Simulation summary

Measurements on AgReO4 (I41/a) find a volume of 14.18 Å³/atom (297 K, diffraction). Within GGA-PBE, scheelite-type AgReO₄ is found to have a volume per atom of 15.1 Å³ per atom. Within GGA-PBE, Al₂PAs (space group R3m) ([0001] axis strained uniaxially by -3%) is found to have a volume per atom of 21.8 Å³ per atom. TiMo₃N₄ (space group P3̄m1) (+1% isotropic strain within the (0001) plane) was studied in LDA, where its volume per atom equals 9.6 Å³ per atom. Er₃Cr₄Pd₈ (space group Fm3̄m) was studied in GGA-PBE, where its volume per atom equals 17.4 Å³ per atom. Experimentally, WP (Pnma) at ambient pressure has a volume of 14.39 Å³/atom (diffraction). MnP-type WP (at 3 GPa) was studied in GGA-PBE, where its volume per atom equals 14.5 Å³ per atom. GeSb2SeTe3 (space group Imm2) was studied in GGA-PBE, where its volume per atom equals 32.3 Å³ per atom. Within PET-MAD-S 1.6 (machine-learned potential), Cu₂CdSiSe₄ (space group I4̄) is found to have a volume per atom of 22.5 Å³ per atom. As measured, Rb2SnCl6 (Fm-3m) has a volume of 28.94 Å³/atom (diffraction). vacancy-ordered double perovskite Rb₂SnCl₆ was studied in SevenNet-l3i5+D3(BJ) (machine-learned potential), where its volume per atom equals 28.9 Å³ per atom. Within PET-OMAD-S (machine-learned potential), Ga4Al3P7 (space group R3m) (R3m order with 14% unlike pairs) is found to have a volume per atom of 20.3 Å³ per atom. Within GGA-PBE, BaPd₂P₂ (space group P4/mmm) (at 0.5 GPa) is found to have a volume per atom of 20.9 Å³ per atom. RuIr2NbO8 (space group Cmm2) (+0.8% uniaxial strain along [001]) was studied in GGA-PBE, where its volume per atom equals 11.2 Å³ per atom. HfGeSi₄O₁₂ (space group C2) (at 3 GPa) was studied in GGA-PBEsol, where its volume per atom equals 12.8 Å³ per atom.